Calculated properties

When monoclinic FeNbO4 [P2/c] is calculated with HSE, the volume is 10.8 Å³ per atom. Measurements on FeNbO4 (P2/c) find a volume of 10.82 Å³/atom (diffraction).

When Sc2Ge2O7 [Fd-3m] is calculated with derived from a search for surface states (r²SCAN), the share of the crystal's semilocal gap that the face keeps is 69 %.

We ran r²SCAN on DyHfF7 [P21] and found that its bulk modulus is 56 GPa.

When the (100) surface of ScZr3N [Pm-3m] is calculated with GGA-PBEsol, the surface energy is 1.65 J/m².

When CdAlSbTe [R3m] is calculated with HSE06 with spin-orbit coupling where it matters, averaged at 300 K, over all directions, the mean hole mass in HSE06 is 0.34 mₑ.

When Rh4GaSi3 [Pm] is calculated with r²SCAN, the density is 8.49 g/cm³, the energy above competing phases is 45 meV/atom, the cohesive energy is 5.60 eV/atom and the states at Fermi level is 0.35 per eV per atom.

When Zn2ScSbO6 [R3] is calculated with r²SCAN, the shear modulus is 48 GPa and the Young's modulus is 132 GPa.

When FeGa [R-3m] is calculated with r²SCAN, the volume is 13.3 Å³ per atom. Experiment gives it a volume of 13.33 Å³/atom (diffraction).

When Hf3Nb2Al3 [P63/mcm] is calculated with r²SCAN, the density is 8.84 g/cm³, the energy above competing phases is 11 meV/atom, the cohesive energy is 5.73 eV/atom and the states at Fermi level is 0.64 per eV per atom.

We ran r²SCAN on the (20-1) surface plane of La3Au7Ge4 [C2/m] and found that its surface energy is 0.84 J/m².

We ran the study of a defect in HSE06 (with r²SCAN's lattice and size correction) on substitutional Mo on the Ho site in KHoO2 [R-3m] (remark: 4f levels left out) and found that its defect's donor level by HSE06, below the conduction-band bottom is 2.49 eV, its defect's acceptor level by HSE06, above the valence-band top is 5.33 eV and its defect's deepest level by HSE06, from the nearer band edge is 2.49 eV.

We ran r²SCAN on Fe5Al6 [I4/mmm] and found that its largest atomic moment is 2.23 μB, its magnetisation is 0.00 T, its size of the spin polarisation at Fermi level is 0.00 % and its lead of parallel spins over the best other order is -62 meV per magnetic atom.

When Ti6InBi [Amm2] is calculated with r²SCAN, the volume is 18.5 Å³ per atom.

We ran r²SCAN+rVV10 on SiO2 [C2/m] and found that its volume is 19.4 Å³ per atom. Experimentally, SiO2 (C2/m) has a volume of 19.52 Å³/atom (340 K, diffraction).

We ran r²SCAN+U on Zn7Ni8CoO16 [R-3m] and found that its formation energy is -1.39 eV per atom.

We ran r²SCAN on RbScW2O8 [P-3m1] and found that its net magnetic moment is 0.00 μB per atom.

We ran r²SCAN+rVV10 on Cd3Nb(H2PO3)8·4H2O [P1] and found that its shear modulus is 17 GPa and its Young's modulus is 44 GPa.

We ran r²SCAN on BaCrTeO6 [C2] and found that its density is 5.16 g/cm³, its energy above competing phases is 30 meV/atom and its cohesive energy is 4.81 eV/atom.

When RbZnPO4 [P21] is calculated with r²SCAN, the net magnetic moment is 0.00 μB per atom.

When Ca4Ti3SnSi4O20 [P-1] is calculated with a hybrid's calculation of manganese's light (HSE06 ΔSCF on r²SCAN+U's structure, scaled to measurement), the energy of Mn²⁺'s emission is 1.96 eV.

When the (11-23) surface plane of Sr3PbNiO6 [R-3c] is calculated with r²SCAN, the surface energy is 0.84 J/m².

We ran HSE on Sr8Cu16O15S [Fmm2] and found that its net magnetic moment is 0.00 μB per atom.

We ran r²SCAN on the (130) surface plane of Hf3Se [Cmcm] and found that its work function is 3.86 eV.

When CsNa6Au2 [P4/mmm] is calculated with r²SCAN+rVV10, the bulk modulus is 13 GPa.